First-principles data

ScMgPdCu in P4/nmm; DFT (r2SCAN); volume 16.6 Å³ per atom
TiTaH in P4/nmm; DFT (r2SCAN); volume 12.4 Å³ per atom
Y3Pt in Pnma; DFT (r2SCAN); volume 28.0 Å³ per atom
BaZnF4 in I4/mcm; DFT (PBE); volume 17.2 Å³ per atom [lab value: BaZnF4 (Cmc21): volume 14.72 Å³/atom (113 K, diffraction)]
KCu3O2 in R-3m; DFT (r2SCAN); volume 16.4 Å³ per atom
RbV2As2 in I4/mmm; r2SCAN+rVV10; volume 23.4 Å³ per atom
LaBS3 in Pna2_1; DFT (PBE); volume 22.5 Å³ per atom
MgOs2Si in P4/mmm; DFT (PBE); volume 14.2 Å³ per atom
TiCrAl in Imma; DFT (PBE); volume 14.7 Å³ per atom
NaCu2VSe4 in P1; r2SCAN+rVV10; volume 23.1 Å³ per atom
BaAl2Si2 in P-3m1; DFT (r2SCAN); volume 24.3 Å³ per atom [lab value: BaAl2Si2 (Pnma): volume 23.12 Å³/atom (10 K, diffraction)]
TlCaCl3 in Cmcm; r2SCAN+rVV10; volume 27.6 Å³ per atom
Co3Be2P in P2_12_12_1; DFT (r2SCAN); volume 9.4 Å³ per atom
LiMn6Ge4Bi2 in P6/mmm; DFT (r2SCAN); volume 18.4 Å³ per atom
KPdF3 in Pnma; DFT (r2SCAN); volume 15.2 Å³ per atom
CsOH·2H2O in P4mm; r2SCAN+rVV10; volume 10.8 Å³ per atom [lab value: CsH5O3 (Pca21): volume 11.31 Å³/atom (diffraction)]